Zn2Be3Si5N10 (Pc) by hybrid DFT (HSE06) => computed lowest direct bandgap 5.79 eV, mass per unit volume 4.01 g/cc, E<sub>hull</sub> (compound itself excluded from the hull) 29 meV atom⁻¹
CaSi2C2 (R-3m) by hybrid DFT (HSE06) => computed lowest direct bandgap 1.92 eV, mass per unit volume 3.17 g/cc
MgZrN2 (R-3m) by hybrid DFT (HSE06) => computed lowest direct bandgap 3.17 eV
spinel CdAl<sub>2</sub>S<sub>4</sub> by hybrid DFT (HSE06) => computed lowest direct bandgap 3.55 eV, computed SOC-corrected band gap 3.50 eV, mass per unit volume 3.59 g/cc, E<sub>hull</sub> (compound itself excluded from the hull) 15 meV atom⁻¹; vs observed: density 3.65 g/cm³ (spinel, high-pressure phase, made at 4.5 GPa and 400 C, X-ray density); CdAl2S4 (I-4): band gap 3.82 eV (single crystal, 295 K, transmittance and reflectance); CdAl2S4 (tetragonal, I-4): band gap 4.2 eV (approximate)
Na<sub>3</sub>GaF<sub>6</sub> (#206) by hybrid DFT (HSE06) => computed lowest direct bandgap 8.02 eV, mass per unit volume 3.16 g/cc, E<sub>hull</sub> (compound itself excluded from the hull) 20 meV atom⁻¹
AlTiNbO6 (P42nm) by hybrid DFT (HSE06) => computed lowest direct bandgap 3.58 eV, computed SOC-corrected band gap 3.58 eV, mass per unit volume 4.75 g/cc, E<sub>hull</sub> (compound itself excluded from the hull) 55 meV atom⁻¹
Y<sub>2</sub>Hf<sub>3</sub>O<sub>9</sub> (#2) by hybrid DFT (HSE06) => computed lowest direct bandgap 5.79 eV, computed SOC-corrected band gap 5.76 eV
Mg<sub>3</sub>CdS<sub>4</sub> (#221) by hybrid DFT (HSE06) => computed lowest direct bandgap 2.31 eV, mass per unit volume 3.54 g/cc, E<sub>hull</sub> (compound itself excluded from the hull) 57 meV atom⁻¹
Ag2GaNbO2(AsO4)2 (Pna21) by hybrid DFT (HSE06) => computed lowest direct bandgap 3.83 eV
NaLiTlSb (#129) by hybrid DFT (HSE06) => computed lowest direct bandgap 0.89 eV
VO (#194) by HSEsol => computed lowest direct bandgap 3.38 eV, mass per unit volume 5.87 g/cc, E<sub>hull</sub> (compound itself excluded from the hull) 20 meV atom⁻¹; vs observed: VO (Fm-3m): density 5.6 g/cm³
KAgTa<sub>2</sub>Si<sub>4</sub>O<sub>14</sub> (#4) by hybrid DFT (HSE06) => computed lowest direct bandgap 5.31 eV, computed SOC-corrected band gap 5.06 eV
HgSnTe4Tl2 (I-42m) by hybrid DFT (HSE06) => computed lowest direct bandgap 0.81 eV, computed SOC-corrected band gap 0.38 eV
PbTh3O8 (P4/nbm) by hybrid DFT (HSE06) => computed lowest direct bandgap 3.75 eV, mass per unit volume 9.96 g/cc, E<sub>hull</sub> (compound itself excluded from the hull) 32 meV atom⁻¹
RuOs3Al12 (Amm2) by hybrid DFT (HSE06) => computed lowest direct bandgap 1.37 eV, mass per unit volume 5.94 g/cc, E<sub>hull</sub> (compound itself excluded from the hull) 32 meV atom⁻¹
beta-ZnMoO<sub>4</sub> by r2SCANh => computed lowest direct bandgap 3.43 eV, computed SOC-corrected band gap 3.40 eV, mass per unit volume 5.76 g/cc, E<sub>hull</sub> (compound itself excluded from the hull) -23 meV atom⁻¹; vs observed: band gap 3.22 eV (wolframite); ZnMoO4 (P-1): density 4.34 g/cm³